Calculated properties

MoGa (space group Cmcm) | BEEF-vdW | calculated electronic band gap: 0.00 eV
orthorhombic cadmium metasilicate (space group Ibam), fixed ZnSiO3 cell | RS-DDH | calculated electronic band gap: 5.64 eV [expt.: unstrained CdSiO3 (P21/c): band gap = 5.1 eV (powder, 10 K, synchrotron UV-VUV luminescence excitation edge)]
tetragonal ScZr3 (space group P4/mmm) | HSE06 hybrid DFT | calculated electronic band gap: 0.00 eV
CsAcTeSe (space group R3m) | HSEsol | calculated electronic band gap: 2.67 eV
PtNiTe4 (space group P2/m) | PBEsol+DMFT | calculated electronic band gap: 0.00 eV
monoclinic Cu4SnGeS6 (space group Cm), +1% equibiaxial strain in (100) | HSEsol | calculated electronic band gap: 0.52 eV
rhombohedral InGa3N4 (space group R3m) | HSE06 hybrid DFT | calculated electronic band gap: 1.72 eV [expt.: In0.25Ga0.75N (alloy, wurtzite, P63mc): band gap = 2.71 eV (film, spectroscopic ellipsometry)]
cubic Cs3NaSe (space group Pm-3m) | B3PW91 | calculated electronic band gap: 1.15 eV
orthorhombic Hf3ZrTi2Au3Cu3 (space group Cmm2), under uniaxial strain of +2.4% in the [001] direction | HISS | calculated electronic band gap: 0.00 eV
tetragonal AgCu2PS4 (space group I-42m) | TPSS | calculated electronic band gap: 1.37 eV
ScTaGa (space group P4/nmm) | DFT-LDA | calculated electronic band gap: 0.00 eV
kagome iron germanide, ε_biax = +3% in the (10-10) plane, all other strains zero | r2SCAN meta-GGA | calculated electronic band gap: 0.00 eV [expt.: unstrained FeGe (hexagonal kagome (CoSn type), P6/mmm): band gap = 0 eV (metallic, no gap)]
orthorhombic HfPd (space group Cmcm) | HSE06 hybrid DFT | calculated electronic band gap: 0.00 eV
monoclinic Nb2TaMo3 (space group P2/m) | DFT-LDA | calculated electronic band gap: 0.00 eV
cubic Pt2CuIn (space group Fm-3m) | BEEF-vdW | calculated electronic band gap: 0.00 eV
cubic perovskite AgZnF3 | mBJ | calculated electronic band gap: 4.42 eV
WMo2 (space group P-1), +3% biaxial strain in the (010) plane, other dimensions held | HISS | calculated electronic band gap: 0.00 eV
tetragonal Fr5HBr4 (space group I4/m) | DD-RSH-CAM+SOC | calculated electronic band gap: 5.25 eV
alpha-lead dioxide (space group Pbcn), [100] axis strained by +1%, remaining dimensions unchanged | HSE06 hybrid DFT | calculated electronic band gap: 0.30 eV [expt.: unstrained PbO2 (β, P42/mnm): optical gap = 1.7 eV]
tetragonal MgAuZn2 (space group P4/mmm) | r2SCAN meta-GGA | calculated electronic band gap: 0.00 eV
trigonal W5TiN6 (space group P3m1) | AM05 | calculated electronic band gap: 0.00 eV
orthorhombic Cs2Pb2I4ClBr (space group Amm2) | B3LYP | calculated electronic band gap: 2.66 eV
rhombohedral IrPd (space group R-3m) | HSE06 hybrid DFT | calculated electronic band gap: 0.00 eV
tetragonal BaPtSi3 (space group I4mm) | r2SCAN+D3(BJ) | calculated electronic band gap: 0.00 eV [expt.: band gap = 0 eV (a metal, no gap)]